At the MACE-MPA-0 (machine-learned potential) level, Co3NiAl4 in Im-3m shows a volume of 11.7 Å³ per atom. At the r2SCAN level, rhombohedral Ca₃Al₂S₆ in R3 shows a volume of 24.9 Å³ per atom. When unstrained Ga2Se2Te (I41md) is measured, the volume is 28.26 Å³/atom (diffraction). According to AM05, Ga2Se2Te in I41md (+1% uniaxial strain along [001]) has a volume of 29.2 Å³ per atom. At the HSE12 level, orthorhombic MgMnPt₂ in Pmmm (under 1.5 GPa pressure) shows a volume of 15.3 Å³ per atom. According to LDA, monoclinic ordered Al₀.₅In₀.₅VO₄ in C2/m has a volume of 11.7 Å³ per atom. According to HSE06+D3, trigonal AsSeCl in P3m1 has a volume of 24.3 Å³ per atom. At the r2SCANh level, trigonal Ga₅AlAs₂Sb₄ in P3m1 shows a volume of 26.7 Å³ per atom. According to PBEsol, orthorhombic P₂SSe₂ in Immm has a volume of 18.7 Å³ per atom. According to PET-MAD-S 1.6+D3(BJ) (machine-learned potential), tetragonal Ga₂S₅ in I4/m has a volume of 20.4 Å³ per atom. At the rVV10 level, YInBr6 in C2 shows a volume of 32.9 Å³ per atom. According to r2SCAN+D4, monoclinic RbSiH₂ in C2 has a volume of 23.8 Å³ per atom. At the AM05 level, tetragonal NbNi in P4/mmm shows a volume of 13.9 Å³ per atom.